Computed values

In2Ga2P3As in R3m, neutral indium-on-gallium antisite (next to 1 As and 3 P), 32 atoms/cell | r2SCAN+D4 | calculated largest energy gap near the Fermi level 0.658 eV | calculated gap between the highest occupied and lowest unoccupied levels 0.658 eV
Mg6As3P in R-3m | PBEsol | volumetric mass density 2.915 g/cm^3 | average nearest-neighbor distance 2.615 Å | unit-cell edge length a 8.592 Å | lattice parameter c 10.73 Å | mean bond length at the P site for 6-fold coordination 2.598 Å | mean bond length at the As site for 6-fold coordination 2.666 Å
Al6AsP2Sb3(010) slab in Cm, 18.6 Å thick film | PBEsol | average nearest-neighbor distance 2.452 Å | geometric slab thickness excluding atomic radii 17.68 Å | min. internuclear distance 2.334 Å
TiTe2 in R3m | rev-vdW-DF2 (remark: doubtful) | density of electronic states g(E) within roughly 0.2 eV on either side of the Fermi level 0.538 states/eV per atom
MoSn3S8 (molybdenum tin sulfide) in R-3m, substitutional bromine impurity at the sulfur site (next to 3 Sn), Br doping level: 6.25% | PBE (remark: doubtful) | density of electronic states g(E) within roughly 0.4 eV on either side of the Fermi level 0.332 states/eV per atom
fcc Ca(110) slab in Fm-3m, 17.4 Å thick film | PET-OMat-S (machine-learned potential) | surface energy σ 0.47 J m⁻²
MgZn in P63/mmc, neutral Zn vacancy, 36-atom cell, Zn-rich | PBEsol | E_form 0.44 eV
Pt-Cd-Zn compound Pt2CdZn in P4/mmm | PBEsol | unit-cell edge length a 2.909 Å | lattice parameter c 7.244 Å; vs lab value: a = 2.9, c = 7.24 Å (diffraction)
BaZrO3 in I4/mcm, La substituting for Zr, 1 in 6 | PBE | calculated largest energy gap near the Fermi level 3.191 eV | calculated gap between the highest occupied and lowest unoccupied levels 0.000 eV; vs lab value: undoped BaZrO3 (perovskite, Pm-3m): band gap = 5.0 eV (powder, optical spectroscopy)
HfW2TiO8 (hafnium tungsten titanium oxide) in Cmmm, (010) surface, 3.4 Å thick film | PBE | work function 4.64 eV
Nb2C (niobium carbide) in P-3m1, (10-10) surface, 8.1 Å thick film | PBEsol | density of electronic states g(E) within roughly 0.2 eV on either side of the Fermi level 0.879 states/eV per atom
SnGe in F-43m | PW91 (remark: doubtful: it includes the strain energy of another functional's geometry) | E_form 0.03 eV/atom
Si5GeN8 in I-4 | r2SCAN | unit-cell edge length a 6.489 Å | lattice parameter c 6.532 Å
ZrTiN2O in Cc, neutral vacant nitrogen site (site 2 of 2), 30 atoms/cell | PBE | mean outward displacement of first-shell atoms from the defect site 0.108 Å | largest host-atom relaxation distance 0.143 Å
Co4Pt3Pd in Cmmm, Ni substituting for Pt (next to 8 Co, 2 Pd and 2 Pt), 8.33% Ni | PBEsol | density of electronic states g(E) within roughly 0.4 eV on either side of the Fermi level 1.190 states/eV per atom | spin polarisation of the electronic states near the Fermi level -60.95 % | total spin magnetic moment of the cell 35.53 μB | largest atomic spin magnetic moment 1.831 μB
rutile GeO2(100) slab, 6.7 Å thick film | HSE06@PBE | E_vac − E_CBM 5.97 eV